Q: What does PET-MAD-S 1.6 (machine-learned potential) give for NbTiN2 (space group P4/nmm, no. 129)?
A: The V/N is 10 Å³ per atom.

Task: estimate the GGA-PBEsol result for zhangpeishanite (BaFCl).
Answer: V/N 23 Å³ per atom
Experiment gives it a volume of 23.25 Å³/atom (diffraction).

Q: What does GGA-PBE give for delta′-NbN (+2% equibiaxial strain in (0001))?
A: The V/N is 11 Å³ per atom.
Experiment gives unstrained NbN (P63/mmc) a volume of 10.55 Å³/atom (diffraction).

Q: What does GGA-PBE give for phi-AgIn2 (space group I4/mcm)?
A: The V/N is 24 Å³ per atom.
Experimentally, it has a volume of 22.17 Å³/atom (diffraction).

Task: estimate the GGA-PBEsol result for B2 LuIr (space group Pm-3m).
Answer: V/N 18 Å³ per atom
When it is measured, the volume is 18.46 Å³/atom (diffraction).

Task: estimate the r²SCAN result for KLuS2 (space group R-3m).
Answer: V/N 25 Å³ per atom
Experiment gives it a volume of 24.61 Å³/atom (301 K, diffraction).

Q: What does GGA-PBE give for rock-salt CsF?
A: The V/N is 28 Å³ per atom.
Experimentally, CsF (Fm-3m) has a volume of 27.11 Å³/atom (diffraction).

Task: estimate the PET-OMat-S (machine-learned potential) result for zinc-blende ZnSe (space group F-43m) (at 1.5 GPa).
Answer: V/N 23 Å³ per atom
When ZnSe (F-43m) at ambient pressure is measured, the volume is 22.76 Å³/atom (diffraction).

Task: estimate the GGA-PBEsol result for Al2BAs3 (space group I-4m2) (-0.5% biaxial strain in the (110) plane).
Answer: V/N 20 Å³ per atom

Task: estimate the RPBE result for Sn2GeSi (space group P-4m2, no. 115) (+2% uniaxial strain parallel to [001]).
Answer: V/N 30 Å³ per atom

Task: estimate the GFN1-xTB (tight binding) result for SiC (space group Cmmm, no. 65).
Answer: V/N 15 Å³ per atom
Measurements on SiC (24-layer polytype, R3m) find a volume of 10.37 Å³/atom (diffraction).

Task: estimate the GGA-PBEsol result for Ga2AlPN2 (space group I-4m2, no. 119).
Answer: V/N 13 Å³ per atom

Q: What does DFT-LDA give for zinc-blende BeSe?
A: The V/N is 17 Å³ per atom.

Task: estimate the rVV10 result for SrZn2P2 (space group P-3m1).
Answer: V/N 21 Å³ per atom

Task: estimate the DFT-LDA result for W (space group Im-3m) (+2% biaxial strain in the (111) plane).
Answer: V/N 16 Å³ per atom
Measurements on unstrained W (Im-3m) find a volume of 15.85 Å³/atom (298 K, diffraction).

Q: What does GGA-PBE give for antifluorite Na2O?
A: The V/N is 15 Å³ per atom.
As measured, it has a volume of 14.25 Å³/atom (diffraction).

Task: estimate the PET-OMat-S (machine-learned potential) result for AgAl3 (space group I4/mmm, no. 139).
Answer: V/N 17 Å³ per atom

Q: What does PET-OMAD-S+D3(BJ) (machine-learned potential) give for MgAl2O4 spinel (space group Fd-3m, no. 227) (-4.5% equibiaxial strain in (001))?
A: The V/N is 9 Å³ per atom.
Experiment gives unstrained MgAl2O4 (Fd-3m) a volume of 9.87 Å³/atom (diffraction).

Task: estimate the GGA-PBEsol result for hcp Ru (space group P63/mmc, no. 194).
Answer: V/N 13 Å³ per atom
Measurements on it find a volume of 13.55 Å³/atom (diffraction).

Q: What does rev-vdW-DF2 give for SiSe2 (space group I-42d, no. 122)?
A: The V/N is 26 Å³ per atom.
Experiment gives SiSe2 (Ibam) a volume of 28.25 Å³/atom (diffraction).

Task: estimate the PET-OMat-S (machine-learned potential) result for AuIn2 (space group Fm-3m) (at 4 GPa).
Answer: V/N 23 Å³ per atom
In the lab, AuIn2 (Fm-3m) at ambient pressure shows a volume of 22.91 Å³/atom (diffraction).

Q: What does GFN1-xTB (tight binding) give for B1 AgCl (starting from the halite prototype)?
A: The V/N is 22 Å³ per atom.
In experiments on AgCl (Fm-3m), the volume is 21.33 Å³/atom (diffraction).

Task: estimate the GGA-PBEsol result for Ag3Pt (space group Pm-3m, no. 221).
Answer: V/N 16 Å³ per atom

Task: estimate the GGA-PBEsol result for PdS (space group P63/mmc).
Answer: V/N 16 Å³ per atom
As measured, PdS (P42/m) has a volume of 17.07 Å³/atom (diffraction).

Q: What does GGA-PBEsol give for face-centered cubic Ba?
A: The V/N is 58 Å³ per atom.
In experiments on Ba (Im-3m), the volume is 62.50 Å³/atom (5 K, diffraction).

Q: What does optB88-vdW give for Li2CuSb (space group P63/mmc, no. 194)?
A: The V/N is 19 Å³ per atom.

Q: What does GGA-PBEsol give for antifluorite Na2Se (space group Fm-3m)?
A: The V/N is 26 Å³ per atom.
Experimentally, Na2Se (Fm-3m) has a volume of 26.31 Å³/atom (diffraction).

Task: estimate the GGA-PBEsol result for Cd2ZnS3 (space group Imm2, no. 44).
Answer: V/N 23 Å³ per atom

Q: What does GGA-PBEsol give for TaAl (space group P-3m1, no. 164)?
A: The V/N is 17 Å³ per atom.

Task: estimate the GGA-PBEsol result for HfAl2 (space group P6/mmm, no. 191).
Answer: V/N 17 Å³ per atom

Task: estimate the EAM (force field) result for D022 TiAl3 (+0.75% equibiaxial strain in (001)) (remark: doubtful: it relaxed to a cell whose proportions differ from the given one's by over 8%).
Answer: V/N 17 Å³ per atom

Task: estimate the GFN1-xTB (tight binding) result for wurtzite GaN (space group P63mc, no. 186) (+1.6% equibiaxial strain in (11-20)).
Answer: V/N 13 Å³ per atom
Experiment gives unstrained GaN (P63mc) a volume of 11.52 Å³/atom (diffraction).